Calculated properties

[PET-MAD-S 1.6 (machine-learned potential)] Pd4AlGaS6 [P1]: volume per atom = 19.1 Å³ per atom
[GGA-PBEsol] Ti4CuGaN2 [P-6m2, no. 187]: volume per atom = 12.4 Å³ per atom
[r²SCAN+rVV10] SrPdNiAl5 [Imm2, no. 44]: volume per atom = 18.0 Å³ per atom
[SOGGA11] Cu4Rh2Al9 [R3, no. 146]: volume per atom = 15.6 Å³ per atom
[PET-OMAD-S (machine-learned potential)] kesterite-type copper zinc silicon sulfide: volume per atom = 17.6 Å³ per atom; vs lab value: Cu2ZnSiS4 (Pmn21): volume = 18.26 Å³/atom (296 K, diffraction)
[r²SCAN] BaSr2In3Sn3H3 [R3, no. 146]: volume per atom = 25.5 Å³ per atom
[SevenNet-0 (machine-learned potential)] Ba2CaScTi2O9 [P-3m1, no. 164]: volume per atom = 13.2 Å³ per atom
[SevenNet-0 (machine-learned potential)] TaMo2W6 [Imm2]: volume per atom = 16.3 Å³ per atom